Simulation summary

| Formula | Symmetry | Case | Theory | Remark | Result | expt. |
|---|---|---|---|---|---|---|
| Sn2Si3C4Ge | P3m1 | +1% uniaxial strain along [11-20], other dimensions held | r2SCAN | - | minimum optical phonon frequency ω_min at the Γ point (imaginary modes negative) 73.20 cm^-1 | - |
| cubic zinc telluride (ZnTe) | F-43m | - | HSE06 | without LO-TO splitting | highest Γ-point phonon frequency 174 cm^-1 | highest zone-centre phonon 177 cm⁻¹ (zinc blende, single crystal, 300 K, off-resonance Raman) |
| Sc3AlN4 | Pm-3m | - | PBEsol | - | calculated Eg^dir 0.289 eV | - |
| InBPSb | R3m | - | MACE-MPA-0 (machine-learned potential) | - | incompressibility 34 GPa | - |
| trigonal potassium hexahydridosilicate | - | - | PBEsol | - | θD from the mean sound velocity 415.4 K | - |
| orthorhombic AlGa5P4As2 | Pmm2 | - | r2SCAN | - | formation energy per atom -0.5 eV/atom | - |
| orthorhombic strontium palladium iron germanide SrPdFeGe2 | F222 | - | vdW-DF2 | - | net magnetic moment μ 0.4 μB per atom | - |
| tetragonal barium cobalt germanide BaCo2Ge2 | I4/mmm | - | MACE-MPA-0 (machine-learned potential) | without LO-TO splitting | highest Γ-point phonon frequency 269 cm^-1 | - |
| orthorhombic lanthanum gallate | Pnma | strained +2.4% in shear between [100] and [010] | r2SCAN | without LO-TO splitting | highest Γ-point phonon frequency 715 cm^-1 | - |
| rhombohedral hafnium vanadium molybdenum oxide HfV2MoO6 | R3 | - | PET-OMat-S (machine-learned potential) | - | C44 81.15 GPa; polycrystalline Poisson's ratio ν (Hill average) 0.320; longitudinal wave speed cL in a polycrystal 6.320 km/s; polycrystalline transverse sound velocity 3.249 km/s; θD from the mean sound velocity 474.4 K | - |
| hexagonal Ta-Ni-Al compound TaNiAl | P-6m2 | - | OFR2 | - | near-Fermi-level density of states (DOS, window half-width ≈ 0.2 eV) 0.803 states/eV per atom; avg. Fermi velocity vF 2.291 10⁵ m/s | - |
| rhombohedral Ga4HgP4Te | R3m | (0001) biaxial strain, ε = -1.2% | LDA | - | average volume per atom 22 Å³ per atom | - |
| tetragonal HgTl2SiSe4 | I-42m | - | HSE06 | - | lattice constant a 8.134 Å; unit-cell edge length c 6.786 Å; ρ 7.052 g/cm^3; nearest-neighbor distance averaged over all atoms 2.614 Å; minimum first-shell coordination distance d_min of Hg 2.705 Å; longest center-to-vertex distance in the Hg coordination polyhedron 2.705 Å | a = 8.003, c = 6.688 Å (tetragonal), density 7.39 g/cm³ (tetragonal, X-ray density) |
| tetragonal titanium molybdenum nitride TiMo2N | P4/nmm | - | r2SCAN | - | ρ 8.252 g/cm^3; nearest-neighbor distance averaged over all atoms 2.202 Å; lattice constant a 3.078 Å; unit-cell edge length c 10.78 Å; avg. 1NN shell distance (Mo site) 2.791 Å | - |
| tetragonal Mg-Zr-Ga compound MgZrGa2 | P4/mmm | - | PBEsol | - | θD from the mean sound velocity 413.6 K | - |
| monoclinic lithium sulfide LiS8 | C2 | - | PBEsol | - | formation energy per atom -0.1 eV/atom | - |
| monoclinic thallium tin lead sulfide Tl2SnPbS3 | Cm | - | r2SCAN | - | formation energy per atom -0.5 eV/atom | - |
| tetragonal Au-Pd-Zn compound Au2PdZn | P4/mmm | - | r2SCAN | - | ρ 14.86 g/cm^3; nearest-neighbor distance averaged over all atoms 2.722 Å; lattice constant a 3.010 Å; average nearest-neighbor distance at the 12-coordinate Pd site 2.881 Å | - |
| rock-salt SnSe | Fm-3m | -1.5% uniaxial strain along [111] | HSE06 | - | strain energy 0.914 meV atom⁻¹; applied uniaxial stress (σ > 0 for tension) -0.743 GPa | - |
| orthorhombic Al4N3As | Pmm2 | - | r2SCAN | - | ρ 3.694 g/cm^3; nearest-neighbor distance averaged over all atoms 1.973 Å; lattice constant a 3.233 Å; cell length b 6.831 Å; unit-cell edge length c 4.578 Å; avg. 1NN shell distance (Al site) 1.933 Å | - |
| Pd2Au | I4/mmm | - | r2SCAN | - | average volume per atom 16 Å³ per atom | - |
| Al4AsSb3 | Amm2 | - | r2SCAN | - | formation energy per atom -0.3 eV/atom | - |
| trigonal Sn2ZrS2Se4 | P3m1 | - | HSE06+D3(BJ) | - | formation energy per atom -0.9 eV/atom | - |
| orthorhombic Y-Ga-Al compound Y2Ga3Al3 | Pmmm | - | MS-PBEl | - | average volume per atom 19 Å³ per atom | - |